DFT results

DFT-PBE run on cubic MgIrAl₂ [Fm-3m] finished: D(E) averaged from about 0.4 eV below to about 0.4 eV above EF = 0.242 states/eV per atom
MACE-MPA-0 (machine-learned potential) run on cubic Mg₂SiO₄ [Fd-3m] finished: polycrystalline shear modulus in the Voigt-Reuss-Hill approximation = 109.1 GPa, VRH-averaged elastic modulus E = 267.1 GPa, elastic modulus C11 = 285.5 GPa, elastic modulus C12 = 98.94 GPa, elastic modulus C44 = 121.2 GPa; vs experiment: shear modulus 120 GPa (ultrasonics), C11 327 GPa (ringwoodite, single crystal, 298 K, adiabatic), C12 112 GPa (ringwoodite, single crystal, 298 K, adiabatic), C44 126 GPa (γ, ringwoodite, spinel, 298 K); Mg2SiO4 (forsterite, Pnma): Young's modulus 201.39 GPa
r²SCAN+rVV10 run on monoclinic ordered MnSe₀.₅Te₀.₅ [Cm], neutral Se vacancy (V(Se)), 32-atom cell, from the pure elements (remark: doubtful: it includes the strain energy of another functional's geometry) finished: E_f = 4.23 eV
r²SCAN+D3(BJ) run on HfSnS4 [P2/m], sheet, 2 layers finished: theoretical smallest direct gap = 1.383 eV
MACE-MPA-0 (machine-learned potential) run on rutile TiO2 [P42/mnm] finished: ΔEf = -3.18 eV per atom; vs experiment: formation enthalpy -218 kcal/mol (rutile, 298 K)
rev-vdW-DF2 run on (110)-oriented B1 YSb surface, 10.8 Å film finished: D(E) averaged from about 0.2 eV below to about 0.2 eV above EF = 0.340 states/eV per atom
DFT-PBEsol run on tetragonal NaScHgCd [P4mm] finished: D(E) averaged from about 0.2 eV below to about 0.2 eV above EF = 0.743 states/eV per atom, mean magnitude of the group velocity on the Fermi surface = 3.890 10⁵ m/s, polycrystalline shear modulus in the Voigt-Reuss-Hill approximation = 19.17 GPa, VRH-averaged elastic modulus E = 49.31 GPa, elastic modulus C11 = 52.31 GPa, elastic modulus C12 = 36.28 GPa
DFT-PBEsol run on orthorhombic ZrNbN₂ [Pmma], neutral interstitial C (Cᵢ), 32-atom cell finished: D(E) averaged from about 0.4 eV below to about 0.4 eV above EF = 0.361 states/eV per atom
DFT-PBEsol run on (100)-oriented tetragonal ZrCuSiAs surface [P4/nmm], 7.3 Å film finished: surface energy per unit area = 1.81 J/m2
DFT-PBEsol run on (110)-oriented cubic MnPtSb surface [F-43m], 8.8 Å film (remark: doubtful: it includes the strain energy of another functional's geometry) finished: surface energy per unit area = 1.34 J/m2
DFT (LDA) run on monoclinic AgF₂ [P2₁/c], two-dimensional (2D) nanosheet, 1 layer finished: theoretical Eg = 0.00 eV; vs experiment: bulk AgF2 (alpha-AgF2, Pbca): band gap 2.2 eV (ceramic, spectroscopic ellipsometry)
PET-MAD-S 1.6 (machine-learned potential) run on cubic ordered Zn₀.₇₅Cd₀.₂₅Te [P-43m] finished: atomic volume = 30.1 A^3/atom